Calculated properties

At the vdW-DF3-opt2 level, thallium vanadium sulfide in I-43m shows a lattice parameter a of 7.516 Å. Measurements on Tl3VS4 (I-43m) find a = 7.504 Å (diffraction).

At the vdW-DF-cx level, Tl2CdSnSe4 in I-42m shows a lattice parameter a of 7.970 Å and a c lattice constant of 6.861 Å. In the lab, it shows a = 8.049, c = 6.857 Å (polycrystal, powder X-ray diffraction).

At the PBE+D3 level, tetragonal Na3PS4 in P-421c shows a lattice parameter a of 6.832 Å and a c lattice constant of 6.956 Å. Measurements on it find a = 6.959, c = 7.083 Å (300 K, diffraction).

According to optB86b-vdW, fluorite cadmium(II) fluoride in Fm-3m has a lattice parameter a of 5.418 Å. When it is measured, a = 5.388 Å (cubic).